First-principles data

According to hybrid DFT (HSE06), SnTe (tin(II) telluride) in Pnma, orthorhombic has a calculated bandgap energy of 0.32 eV. In the lab, SnTe (rock-salt, Fm-3m) shows a band gap of 0.3 eV (0 K, direct).

At the hybrid DFT (HSE06) level, Zr3RhO in Cmcm, orthorhombic shows a calculated bandgap energy of 0.00 eV.

According to hybrid DFT (HSE06), GaVF6 in R-3, rhombohedral has a calculated bandgap energy of 3.73 eV.

At the r2SCAN+rVV10 level, MgSc2O4 in Fd-3m, cubic shows a calculated bandgap energy of 4.45 eV.

According to evGW0, Cd4ZnS5 in R3m has a calculated bandgap energy of 2.58 eV.

At the hybrid DFT (HSE06) level, TlLuO3 in P6_3cm, hexagonal shows a calculated bandgap energy of 2.17 eV.

At the hybrid DFT (HSE06) level, InGaN2 in Pmc2_1, orthorhombic shows a calculated bandgap energy of 1.63 eV. Experimentally, In0.5Ga0.5N (alloy, wurtzite, P63mc) has a band gap of 1.75 eV (film, 295 K, optical absorption).

At the optB86b-vdW level, orthorhombic molybdenum monoboride shows a calculated bandgap energy of 0.00 eV. In experiments on MoB (Cmcm), the band gap is 0 eV (β, metallic, no gap).

At the DFT (r2SCAN) level, Sc2HfTiSn2 in P-4m2 shows a calculated bandgap energy of 0.00 eV.

At the hybrid DFT (HSE06) level, SrSi4O9 in P321 shows a calculated bandgap energy of 6.62 eV.

According to hybrid DFT (HSE06), CaSe (calcium selenide) in F-43m, cubic has a calculated bandgap energy of 4.13 eV. In experiments on CaSe (NaCl type, Fm-3m), the band gap is 3.85 eV (single crystal, 2 K, indirect, X conduction band to Γ valence band).

At the hybrid DFT (HSE06) level, monoclinic lanthanum tantalate shows a calculated bandgap energy of 5.06 eV.